We ran r²SCAN on rutile F2Ni [P42/mnm] ((001) biaxial strain, ε∥ = +1.6%, ε⊥ = 0) and found that its highest spin moment of any atom is 1.745 μ_B, its E_strain is 3.890 meV atom⁻¹ and its mean in-plane stress (negative in compression) is 4.053 GPa. When unstrained F2Ni (rutile, P42/mnm) is measured, the ordered moment is 2 μB (for Ni).
When Cl3CsTi [P63/mmc] ((0001) biaxial strain, ε∥ = -1.5%, ε⊥ = 0) is calculated with GGA-PBE (remark: doubtful: the k-mesh, or the interpolation on it, may be too coarse), the highest spin moment of any atom is 0.893 μ_B.
When AlFeO3 [R32] (4 GPa) is calculated with LDA, the highest spin moment of any atom is 3.804 μ_B.
We ran GGA-PBE on HfO8Ti2W [Pmmm] and found that its highest spin moment of any atom is 0.490 μ_B.
We ran LDA on CrPS4 [C2/m] and found that its highest spin moment of any atom is 2.769 μ_B. When it is measured, the ordered moment is 2.8 μB (for Cr, 3 K, neutron powder diffraction).
When KSrCrO3 [Cmce] is calculated with r²SCAN, the highest spin moment of any atom is 2.680 μ_B.
We ran LDA on O3-CrNaO2 [R-3m] ([1-100] axis strained uniaxially by -3%) (remark: not the ground state) and found that its highest spin moment of any atom is 2.989 μ_B, its E_strain is 7.998 meV atom⁻¹ and its stress along the uniaxial loading direction (positive for tension) is -8.737 GPa.
We ran PBE+U on FeSO4 [Pnma] and found that its highest spin moment of any atom is 3.770 μ_B. In experiments on FeSO4 (CrVO4 type, Cmcm), the ordered moment is 4.1 μB (for Fe).
We ran LDA on C2GeMn6Pb [P4/mmm] and found that its highest spin moment of any atom is 1.881 μ_B.
When cubic MnO3Sr is calculated with GGA-PBEsol (remark: not the ground state), the highest spin moment of any atom is 2.604 μ_B and the total energy with respect to the P63/mmc structure is 35.14 meV atom⁻¹. When MnO3Sr (Pm-3m) is measured, the ordered moment is 2.6 μB (cubic perovskite, for Mn).
We ran r²SCAN on CuFeNbO4 [P4322] and found that its highest spin moment of any atom is 3.600 μ_B.
When SrMnZnF6 [P-31c] is calculated with PBE+U, the highest spin moment of any atom is 4.680 μ_B.
We ran HSE06 on a free-standing 2D crystal of Te2V and found that its highest spin moment of any atom is 1.399 μ_B.
We ran GGA-PBE on Fe2PTl [Pnma] and found that its highest spin moment of any atom is 2.110 μ_B.
When ordered Ba0.5Ca0.5MnO3 [P-6m2] is calculated with r²SCAN, the highest spin moment of any atom is 2.831 μ_B.
When CdCs4F12Ni3 [R-3m] is calculated with HSE03, the highest spin moment of any atom is 1.782 μ_B.